First-principles data

| compound | functional | result | measured |
|---|---|---|---|
| calcite calcium carbonate | HSE | mean atomic volume 12.4 Å³ per atom | volume 12.25 Å³/atom (295 K, diffraction) |
| D8m pentavanadium trisilicide | r²SCAN | E_form of the lowest-energy stoichiometric antisite pair 2.71 eV | - |